DFT results

| formula | symmetry | system | functional | remark | result | experiment |
|---|---|---|---|---|---|---|
| rhombohedral calcium nickel oxide CaNi₄O₈ | R3̄m, rhombohedral | - | PBEsol+SOC | - | calculated electronic band gap 0.00 eV | - |
| orthorhombic SrTiSi₂O₇ | Cmcm, orthorhombic | +1.5% uniaxial strain parallel to [001] | MS1 | - | strain energy per atom 2.137 meV per atom; uniaxial stress σ (positive in tension) 3.887 GPa | - |
| trigonal Pb₅SnS₅Se | P3m1, trigonal | ε_biax = +1.2% in the (0001) plane | AM05 | - | strain energy per atom 1.817 meV per atom; average in-plane stress (tensile positive) 0.950 GPa | - |
| tetragonal barium titanium tantalum oxide Ba₂TiTaO₆ | P4/mmm, tetragonal | - | PET-OMAD-S (machine-learned potential) | - | C44 99.49 GPa; VRH Poisson's ratio 0.244; polycrystalline P-wave velocity 6.453 km/s; transverse sound velocity v_t of the polycrystalline aggregate 3.756 km/s; θ_D^el 525.9 K | - |
| ZrSn2S3Se3 | P3m1 | -0.75% uniaxial strain along [11-20] | r2SCAN+D3(BJ) | - | cell parameter a 3.735 Å; lattice parameter c 18.21 Å; theoretical density 5.016 g cm⁻³; average nearest-neighbor distance 2.613 Å; d_min(Sn–first shell) 2.588 Å; longest Sn–X distance (X = first-shell neighbor) 2.687 Å | - |
| orthorhombic PtTiCuAl₃ intermetallic | Pmm2, orthorhombic | - | HISS | - | electronic DOS in a window of about ±0.2 eV centered on the Fermi energy 0.317 states/eV per atom | - |
| tetragonal CsAgPo | P4/nmm, tetragonal | ε_biax = +1% in the (001) plane | CAM-B3LYP+SOC | - | mean atomic volume 40.6 Å³ per atom | - |
| tetragonal copper gallium aluminum selenide Cu₂GaAlSe₄ | I4̄, tetragonal | constrained to the Cu₂GaAlS₄ lattice | GGA-PBEsol | without LO-TO splitting | ω_max(Γ) 429 cm⁻¹ | - |
| trigonal Al₆P₂AsSb₃ | P3m1, trigonal | - | AM05 | - | calculated min. direct gap 0.369 eV | - |
| monoclinic ZrSe₂Br₂ | C2/m, monoclinic | - | MACE-MPA-0+D3(BJ) (machine-learned potential) | - | mean atomic volume 27.4 Å³ per atom | - |
| tetragonal PdIrGeSi | P4mm, tetragonal | - | GGA-PBEsol | - | electronic DOS in a window of about ±0.2 eV centered on the Fermi energy 0.458 states/eV per atom; ⟨v_F⟩ 5.122 10⁵ m/s; Drude plasma energy ħω_p averaged over directions 5.068 eV; intraband plasma energy for polarisation parallel to the basal plane 5.275 eV; c-axis Drude plasma frequency 4.627 eV; product of resistivity and electron mean free path, averaged over directions 11.70 10⁻¹⁶ Ω m² | - |
| triclinic CsTlAg₂Br₃Cl | P1, triclinic | - | r²SCAN | - | calculated electronic band gap 2.70 eV | - |
| trigonal Al₃NPAs | P3m1, trigonal | +2% uniaxial strain parallel to [11̄00] | r²SCAN | - | min. optical phonon freq. at Γ (imag. as negative) 52.83 cm⁻¹ | - |
| K2PbSeTe | P21/m | - | r²SCAN | - | mean atomic volume 41.3 Å³ per atom | - |
| orthorhombic RuAl₇ intermetallic | Cmmm, orthorhombic | - | SG4 | - | electronic DOS in a window of about ±0.2 eV centered on the Fermi energy 0.470 states/eV per atom | - |
| tetragonal Sr₂MgCu intermetallic | P4mm, tetragonal | - | GGA-PBEsol | - | min. optical phonon freq. at Γ (imag. as negative) 56.99 cm⁻¹; phonon-limited basal-plane resistivity at 300 K 25.32 μΩ cm; phonon-limited electrical resistivity ρ_c at 300 K 21.25 μΩ cm; electron-phonon mass enhancement parameter λ 0.284; mean free path l_e of conduction electrons at 300 K 9.299 nm | - |
| orthorhombic Nb₄AsP₃ | Pmm2, orthorhombic | ε_biax = -4.5% in the (001) plane | HSE | - | mean atomic volume 15.3 Å³ per atom | - |
| B1 indium monoselenide | - | ε_biax = +2.25% in the (001) plane | optB88-vdW | doubtful: the k-mesh, or the interpolation on it, may be too coarse | mean atomic volume 27.0 Å³ per atom | - |
| tetragonal Ti₂PdAl₈ intermetallic | P4/mmm, tetragonal | - | GGA-PBEsol | - | mean atomic volume 15.9 Å³ per atom | - |
| hexagonal Zr₆Ga₂Al intermetallic | P6̄2m, hexagonal | - | r2SCAN-L | - | ΔH_f -0.40 eV atom⁻¹ | - |
| BeTe | P42/mnm | - | r²SCAN | without LO-TO splitting | ω_max(Γ) 504 cm⁻¹ | BeTe (F-43m): highest zone-centre phonon 461 cm⁻¹ (film, Raman scattering) |
| VHfWC3 | P-3m1 | - | GGA-PBEsol | - | min. optical phonon freq. at Γ (imag. as negative) 75.69 cm⁻¹ | - |
| orthorhombic magnesium tin arsenide MgSn₂As₂ | Cmc2₁, orthorhombic | - | MACE-MPA-0 (machine-learned potential) | - | min. optical phonon freq. at Γ (imag. as negative) 32.95 cm⁻¹ | - |
| tetragonal Mn₇Ir intermetallic | I4/mmm, tetragonal | - | r²SCAN | doubtful | theoretical density 8.362 g cm⁻³; average nearest-neighbor distance 2.682 Å; cell parameter a 3.962 Å; lattice parameter c 14.59 Å; d_avg (Mn site to first-shell neighbours) 2.830 Å | - |